α-GeSe by HSE06 → theoretical band gap 1.41 eV [experiment: band gap 1.0 eV (single crystal, optical absorption)]
ScNiCu in Cmcm by r2SCAN → theoretical band gap 0.00 eV
Pb3MgSnTe5 in R3m by r2SCAN → theoretical band gap 0.74 eV
Ni₄Ag in C2/m by PBEsol+DMFT → theoretical band gap 0.00 eV
ZnAl₂O₄ spinel, -1.5% biaxial strain in the (001) plane, other dimensions held by PBEsol → theoretical band gap 4.18 eV
Ti₆PdPt in Pm3̄, +2.25% biaxial strain in the (110) plane, other dimensions held by HSE06 → theoretical band gap 0.00 eV
TeS2 in R-3m by r²SCAN-L → theoretical band gap 0.45 eV
Mg₂Cd₃S₅ in R3m, +1.5% biaxial strain in the (0001) plane, other dimensions held by rev-vdW-DF2 → theoretical band gap 1.49 eV
ε-Fe2N-type V₂C by HSE06 → theoretical band gap 0.00 eV [experiment: VC0.5 (alloy, orthorhombic, Pbcn): band gap 0 eV (a metal, no gap)]
K₂TlTaSe₄ in I4̄2m, on the lattice of Rb2TlTaSe4 by rev-vdW-DF2 → theoretical band gap 2.07 eV
Sr₂Mg₂PdPtSi₄ in C222, +2.25% biaxial strain in the (100) plane by r²SCAN+SOC → theoretical band gap 0.00 eV
CuSn₅ in Cmmm, on the lattice of AgSn5 by HSE06 (remark: doubtful: it relaxed to a cell whose proportions differ from the given one's by over 8%) → theoretical band gap 0.00 eV
InAu₂Sb in P1 by HSE06 → theoretical band gap 0.00 eV
Ge₅Si₃ in Cm, -1% biaxial strain in the (010) plane by B3LYP+SOC → theoretical band gap 1.28 eV
In2S3 in C2/m, on the lattice of Sn2S3 by HSE06 → theoretical band gap 1.46 eV [experiment: unstrained In2S3 (I41/amd): band gap 2.1 eV]
KTlS in P3m1, on the lattice of RbTlS by PBEsol+D3 → theoretical band gap 1.50 eV